Simulation summary

ytterbium telluride (Fm-3m) was studied in r²SCAN+D4, where its length of lattice vector a equals 6.246 Å. Experiment gives it a = 6.353 Å (NaCl type).
Within r²SCAN-L, CsCl-type thallium bromide is found to have a length of lattice vector a of 4.007 Å. Experiment gives TlBr (Pm-3m) a = 3.97 Å (CsCl type, 298 K).
α-rhodium(III) oxide was studied in optB88-vdW, where its length of lattice vector a equals 5.182 Å and its unit-cell edge length c equals 13.943 Å. Measurements on it find a = 5.11, c = 13.83 Å (D5_1 type (corundum)).
Within r2SCAN, YbAgGe (P-62m) is found to have a length of lattice vector a of 7.108 Å and a unit-cell edge length c of 4.239 Å. In experiments on YbAgGe (P-62m), a = 7.05, c = 4.14 Å (ZrNiAl type, 298 K).
orthorhombic lanthanum indate (Pnma) was studied in revTPSS, where its length of lattice vector a equals 5.974 Å, its lattice parameter b equals 8.251 Å and its unit-cell edge length c equals 5.730 Å. Measurements on it find a = 5.94, b = 8.216, c = 5.723 Å (295 K, diffraction, on the paper's own axes).
Mn3O4 (I41/amd) was studied in B3LYP, where its length of lattice vector a equals 5.789 Å and its unit-cell edge length c equals 9.639 Å. Measurements on Mn3O4 (I41/amd) find a = 5.76, c = 9.41 Å (hausmannite).
delafossite copper aluminum oxide (R-3m) was studied in BLYP, where its length of lattice vector a equals 2.912 Å and its unit-cell edge length c equals 17.208 Å. Experimentally, it has a = 2.858, c = 16.958 Å (delafossite).
lanthanum copper oxyselenide (P4/nmm) was studied in PBE, where its length of lattice vector a equals 4.075 Å and its unit-cell edge length c equals 8.848 Å. When it is measured, a = 4.067, c = 8.797 Å (powder, X-ray diffraction).